We ran r²SCANh on triclinic Sr₁₆Y₇Bi₈SiO₄₈ (P1, #1) and found that its density is 6.33 g/cm³ and its energy above competing phases is 44 meV/atom.
Experiment gives MgVO3 (Cmmm) a volume of 13.88 Å³/atom (diffraction). We ran r2SCAN on MgVO3 (P-1) and found that its volume is 10.0 Å³ per atom.
We ran the study of adsorption in HSE06 (starting from r²SCAN's structures) on the cubic Y₂MgTe₄(100) surface (Fd-3m, #227) (slab: large) (remark: at this coverage) and found that its adsorption energy of H by HSE06 is 0.58 eV.
When the monoclinic In₅Sn₆(10-1) surface (C2/m, #12) is calculated with RPBE, the surface energy is 0.23 J/m².
When the (010) surface of CaRuSn2 (Cmcm) is calculated with the study of adsorption in HSE06 (starting from r²SCAN's structures), the adsorption energy of H by HSE06 is -0.32 eV, the adsorption energy of N by HSE06 is 0.53 eV and the adsorption energy of H less that of N by HSE06 is -0.853 eV.
When the hexagonal WGe₂(11-21) surface (P6₂22, #180) is calculated with r2SCAN, the surface energy is 1.06 J/m².
When Ba2Mg(BO3)2 (R-3m) is calculated with the study of doping limits (r²SCAN, against HSE06's band edges), the n-type doping limit below the conduction-band bottom is 1.86 eV and the p-type doping limit above the valence-band top is 0.41 eV.
We ran the study of a defect (r²SCAN, against HSE06's band edges, with one trapped carrier's self-interaction removed) on the Na interstitial (Naᵢ) in monoclinic Ca₂Hf₃O₈ (C2/m, #12) and found that its defect's formation energy in mid-gap, under the growth that favours it is -0.72 eV and its mid-gap cost of interstitial Na from its element is -0.72 eV.
We ran r2SCAN on the (11-20) surface of Fe4RhGa2 (R-3m) and found that its surface energy is 1.88 J/m².
We ran HSE06 on triclinic Ag₁₆InGa₁₅Se₂₄S₈ (P1, #1) and found that its computed band gap is 1.56 eV.
When orthorhombic Zr₂Ni₃Si₄ (Cmce, #64) is calculated with PBEsol, the computed band gap is 0.00 eV.
When tetragonal CaBi₂Se₂F₄ (I4/mmm, #139) is calculated with a hybrid's calculation of manganese's light (HSE06 ΔSCF on r²SCAN+U's structure, scaled to measurement), the energy of Mn²⁺'s emission is 2.38 eV.
We ran r²SCAN+rVV10 on the monoclinic LuSb₁₅Br₄₈(22-1) surface (Cm, #8) and found that its surface energy is 0.18 J/m².
When hexagonal LiY₂₇B₅₃ (P-6m2, #187) is calculated with PBEsol, the magnetic moment is 0.00 μB per atom.
We ran r2SCAN on the orthorhombic Lu₂W₃O₁₂(100) surface and found that its surface energy is 0.43 J/m².
When the triclinic Ag₁₆Ge₇RuO₂₄(120) surface (P1, #1) is calculated with r2SCAN, the surface energy is 0.72 J/m².
We ran r2SCAN on monoclinic LaAc₄Pt₄ (C2/m, #12) and found that its shear modulus is 23 GPa and its Young's modulus is 60 GPa.
We ran r2SCAN on the Mg interstitial (Mgᵢ) in cubic Fe₁₅Ir (Pm-3m, #221) (remark: with one Fe atom pushed out of its site, with the framework broken) and found that its binding energy of one added Mg atom is -5.30 eV.
We ran r2SCAN on tetragonal CuMg₂GaS₄ (I-42m, #121) and found that its depth of the self-trapped hole's level is 0.32 eV and its hole self-trapping energy is 0.10 eV.
We ran r2SCAN on hexagonal NbFeB (P-62m, #189) and found that its energy of the cheapest swap of two unlike atoms is 3.15 eV.
We ran r2SCAN on VRhP (Pnma) and found that its computed band gap is 0.18 eV.
We ran r2SCAN on the H interstitial (Hᵢ) in rhombohedral InSnTe₂ (R-3m, #166) and found that its volume that one added H atom takes up is 31.2 Å³ and its change of the cell's net moment with one H atom added is 0.00 μB.
When tetragonal TaNb₄C₄ (I4/m, #87) is calculated with r2SCAN, the density is 9.02 g/cm³, the energy above competing phases is 42 meV/atom, the cohesive energy is 7.79 eV/atom and the states at Fermi level is 0.34 per eV per atom.
When Zr2GaSb3 (P-4m2) is calculated with r²SCAN+rVV10, for its lowest face, the surface energy is 0.99 J/m² and the work function is 4.84 eV.